crystal  space group  case  expt.  functional  remark  result
tetragonal VAlSe₄  I4̄  -1.2% biaxial strain in the (001) plane  -  PET-OMAD-S+D3(BJ) (machine-learned potential)  -  V/N 23.0 A^3/atom
orthorhombic AlRhRu  Pmmm  -  -  SevenNet-0 (machine-learned potential)  -  compression modulus 191 GPa
tetragonal CoFeMn₂V₂Ti₂  P4mm  +1% uniaxial strain along [001]  -  DFT (PBEsol)  -  V/N 12.0 A^3/atom
monoclinic SbFeO₂F₂  C2/c  +2% biaxial strain in the (100) plane  -  BLYP+U  -  net magnetization 0.00 Bohr magnetons per atom
tetragonal Ti₂ZrBa₃O₉  P4/mmm  -3% biaxial strain in the (100) plane  -  HSE03  -  computed energy band gap 3.01 eV
1T-TiTe2  P-3m1  at 2 GPa  TiTe2 (P-3m1) at ambient pressure: volume = 26.76 Å³/atom (diffraction)  PBE+D3(BJ)  -  V/N 24.1 A^3/atom
trigonal IrRu₆  P3̄m1  -0.8% biaxial strain in the (10-10) plane  -  DFT (r2SCAN)  -  electronic density of states near the Fermi level (within about 0.4 eV) 0.802 states/eV per atom; strain energy 3.936 meV/atom; mean in-plane stress σ_∥ (positive = tensile) -5.790 GPa
hexagonal ScYO₃  P6₃/mmc  -  ScYO3 (phase not stated): band gap = 5.8 eV (film, co-sputtered on Ge)  GLLB-SC  -  computed energy band gap 6.30 eV
tetragonal Al₃AuLa  I4mm  -  -  DFT (PBE)  -  softest optical mode frequency at q = 0 (negative if unstable) 78.66 1/cm
rhombohedral ordered In₀.₅GaAl₀.₅O₃  R3  -2.25% uniaxial strain along [1-100]  -  DFT-LDA  -  computed minimum direct band gap 3.123 eV
monoclinic Sn₂NbSe₆  C2/m  on the lattice of NbPt2Se6  -  r²SCAN+rVV10  -  computed energy band gap 0.00 eV
wurtzite CdSe  P63mc  -  bulk modulus = 53.4 GPa  PBE+D3  -  compression modulus 50 GPa
tetragonal AlIn₂Sb₃  I4̄m2  -  -  DFT (r2SCAN)  -  computed minimum direct band gap 0.605 eV
Ni3Si  Pm-3m  -  Young's modulus = 139.3 GPa  DFT (PBE)  -  Fermi velocity averaged over the Fermi surface 1.618 10⁵ m/s; VRH shear modulus G 105.3 GPa; isotropic Young's modulus in the Voigt–Reuss–Hill (VRH) scheme 271.3 GPa; elastic stiffness coefficient c11 314.8 GPa; elastic stiffness coefficient c12 162.3 GPa; elastic stiffness coefficient c44 130.8 GPa
cubic Mg  Im3̄m  -  -  PBE+D3  -  electronic density of states near the Fermi level (within about 0.2 eV) 0.371 states/eV per atom; Fermi velocity averaged over the Fermi surface 12.73 10⁵ m/s
SnSi5C6  Pm  +1.5% biaxial strain in the (001) plane, other dimensions held  -  GFN1-xTB (tight binding)  -  hole eff. mass (directional harmonic avg.) 0.888 mₑ; strain energy 7.948 meV/atom; mean in-plane stress σ_∥ (positive = tensile) 7.102 GPa
SiSn  P63mc  -  -  MACE-MPA-0 (machine-learned potential)  -  V/N 27.4 A^3/atom
Sc2BiAlO6  R3  -  -  DFT (PBE)  without LO-TO splitting  highest optical phonon frequency at Γ 630 1/cm
geikielite (TiMgO₃)  -  +1% biaxial strain in the (0001) plane  unstrained TiMgO3 (geikielite, R-3): band gap = 3.7 eV  DFT (PBE)  -  computed energy band gap 3.51 eV
CaC2-type BaO₂  -  -1% uniaxial strain along [100]  unstrained BaO2 (I4/mmm): volume = 16.52 Å³/atom (diffraction)  PET-OMat-S (machine-learned potential)  -  V/N 17.2 A^3/atom
GeSb₂Se₄  -  freestanding sheet  -  revPBE  doubtful  EA 4.76 eV
orthorhombic ordered In₀.₅Ga₀.₅Se₀.₅Te₀.₅  Fmmm  +0.75% uniaxial strain along [010]  -  DFT (PBE)  -  computed energy band gap 0.00 eV
In3Ga3P2As4  Pm  -  -  MACE-MPA-0 (machine-learned potential)  -  V/N 25.6 A^3/atom
rock-salt BiY  -  -  -  PBE+SOC  -  electronic density of states near the Fermi level (within about 0.2 eV) 0.183 states/eV per atom; Fermi velocity averaged over the Fermi surface 6.782 10⁵ m/s
orthorhombic NbTa₅  Pmmm  -  -  PET-MAD-S 1.6 (machine-learned potential)  -  V/N 18.4 A^3/atom
Pb2ZrTiO6  R3m  -  PbZr0.5Ti0.5O3 (alloy): shear modulus = 30 GPa (ceramic, sample possibly porous)  DFT (r2SCAN)  -  VRH shear modulus G 32.24 GPa; isotropic Young's modulus in the Voigt–Reuss–Hill (VRH) scheme 89.35 GPa; relative energy E_rel (reference: Cm structure) 2.16 meV/atom; Poisson's ratio from the Hill-averaged bulk and shear moduli 0.386; longitudinal wave speed c_L in a polycrystal 4.661 km/s
trigonal WMo₂Se₉  P3̄m1  -  -  PET-MAD-S 1.6 (machine-learned potential)  -  softest optical mode frequency at q = 0 (negative if unstable) -61.41 1/cm
orthorhombic ordered YRuGe₀.₅Si₀.₅  Pmn2₁  +1.5% uniaxial strain along [100], other dimensions held  -  DFT (PBE)  -  computed energy band gap 0.00 eV
trigonal Al₃As₂Sb  P3m1  -4.5% biaxial strain in the (11-20) plane, other dimensions held  -  GW (G0W0 from PBE)  -  computed energy band gap 0.83 eV
tetragonal AuAgF₄  I4/mcm  on the lattice of NaAuF4  -  HSE06@PBE  -  computed energy band gap 3.00 eV
body-centered cubic Ta  -  -  volume = 18.06 Å³/atom (diffraction)  DFT (PBE)  -  V/N 18.3 A^3/atom
BaSrZr2O6  Amm2  +1.2% biaxial strain in the (001) plane  -  rigid-ion Morse (force field)  doubtful  strain energy 4.295 meV/atom; mean in-plane stress σ_∥ (positive = tensile) 3.855 GPa